DFT results

When B1 ZnO is calculated with revPBE, the B0 is 157 GPa. Experimentally, ZnO (Fm-3m) has a bulk modulus of 202.5 GPa (powder, 300 K, high-pressure X-ray diffraction).
When rhombohedral BaTiO3 (space group R3m) (-1.6% biaxial strain in the (10-10) plane) is calculated with CHGNet 0.3.0+D3(BJ) (machine-learned potential), the strain energy per atom is 2.496 meV atom⁻¹ and the ⟨σ∥⟩ (tension positive) is -2.697 GPa.
We ran PBE on Y4MnCuTi2O12 (space group P-1, No. 2) (-1.5% isotropic strain within the (001) plane) and found that its volume is 12 Å3/atom.
When In3Te2S (space group I4/mmm) (at 6 GPa) is calculated with r2SCAN, the relative volume change is -9.324 %.
When Cd2SeTe (space group P3m1) (-1.6% biaxial strain in the (0001) plane) is calculated with PBE+D3 (remark: without LO-TO splitting), the highest Γ-point phonon frequency is 180 1/cm.
When ordered Cd0.5Zn0.5S (space group P-4m2, No. 115) (+1.5% isotropic strain within the (001) plane) is calculated with MACE-MPA-0 (machine-learned potential), the volume is 23 Å3/atom.
When HfMn6Sn6 (space group P6/mmm, No. 191) (+1.5% isotropic strain within the (0001) plane) is calculated with WC, the DOS within ~0.4 eV of EF is 0.584 states/eV per atom, the degree of spin polarisation around EF is -4.44 % and the largest atomic spin magnetic moment is 2.380 μ_B. In the lab, unstrained HfMn6Sn6 (P6/mmm) shows an ordered moment of 2.18 μB (powder, for Mn, 2 K, neutron diffraction).
When NaAgCl2 (space group R-3m, No. 166) is calculated with PBE+D3(BJ)+SOC, the computed lowest direct bandgap is 2.511 eV.